1. hexagonal WC (P-6m2): AM05 cell volume per atom 10 Å^3/atom [lab value: volume = 10.38 Å³/atom (300 K, diffraction)]
2. ZrAl₂PbO₆ (P4/mmm, No. 123), at a pressure of 12 GPa: PBE cell volume per atom 10 Å^3/atom
3. ZnMg₂O₃ (P3̄m1, No. 164), uniaxial strain ∥ [0001]: -1.6%: r2SCAN+D4 cell volume per atom 9 Å^3/atom
4. V2H (I41/amd), -2% biaxial strain in the (001) plane: r2SCAN cell volume per atom 9 Å^3/atom
5. 1T-PtSe₂: optB88-vdW cell volume per atom 22 Å^3/atom [lab value: volume = 20.18 Å³/atom (diffraction)]
6. ZnMgNI (R3m, No. 160), at a pressure of 12 GPa: MACE-MPA-0 (machine-learned potential) cell volume per atom 15 Å^3/atom
7. ordered Ga₁.₅Al₀.₅O₃ (Cm, No. 8): PBE cell volume per atom 11 Å^3/atom
8. Ge₂Sb₂Se₅ (Cm, No. 8): rev-vdW-DF2 cell volume per atom 27 Å^3/atom
9. Pb₂Cs₂Cl₃Br₃ (Pmmm, No. 47): PET-OMAD-S (machine-learned potential) cell volume per atom 38 Å^3/atom
10. InBa2NbO6 (P4/mmm), at 4.5 GPa: r2SCAN cell volume per atom 14 Å^3/atom
11. Ta₂Fe₄O₉ (P3̄c1, No. 165): MACE-MPA-0 (machine-learned potential) cell volume per atom 12 Å^3/atom
12. Ni₂Pr₃BaO₈ (Amm2, No. 38): PBE+U cell volume per atom 14 Å^3/atom
13. TaZr2C3 (I4/mmm): PET-OMat-S (machine-learned potential) cell volume per atom 12 Å^3/atom
14. CdPbSeTe (R3m, No. 160), uniaxial strain ∥ [112̄0]: +3%: SevenNet-0 (machine-learned potential) cell volume per atom 29 Å^3/atom
15. VCuKN₂ (P4̄m2, No. 115), under biaxial strain of -1.5% in the (001) plane: PBEsol cell volume per atom 15 Å^3/atom
16. CdS (P6₃/mmc, No. 194): PBEsol cell volume per atom 20 Å^3/atom [lab value: CdS (F-43m): volume = 24.81 Å³/atom (diffraction)]
17. TiN, under biaxial strain of +1% in the (001) plane: PBEsol cell volume per atom 9 Å^3/atom [lab value: unstrained TiN (Fm-3m): volume = 9.49 Å³/atom (diffraction)]
18. ordered AlP₀.₅As₀.₅ (P4̄m2, No. 115): PET-OMat-S (machine-learned potential) cell volume per atom 22 Å^3/atom
19. AlCuRuNb (Pmmm, No. 47): MACE-MPA-0 (machine-learned potential) (remark: doubtful: it relaxed to a cell whose proportions differ from the given one's by over 8%) cell volume per atom 15 Å^3/atom
20. W₂ReO₉ (P3̄m1, No. 164), uniaxial strain ∥ [112̄0]: -1%: PBE cell volume per atom 14 Å^3/atom
21. AlAu (Pm3̄m, No. 221): EAM (force field) cell volume per atom 18 Å^3/atom
22. Y2TaNbO8 (Pnc2): PBEsol cell volume per atom 13 Å^3/atom
23. BiCuSCl₂ (Cmcm, No. 63), uniaxial strain ∥ [100]: +2%: PET-OMat-S+D3(BJ) (machine-learned potential) cell volume per atom 21 Å^3/atom [lab value: unstrained BiCuSCl2 (Cmcm): volume = 21.81 Å³/atom (diffraction)]
24. CuCdO₂ (R3m, No. 160): PBE cell volume per atom 14 Å^3/atom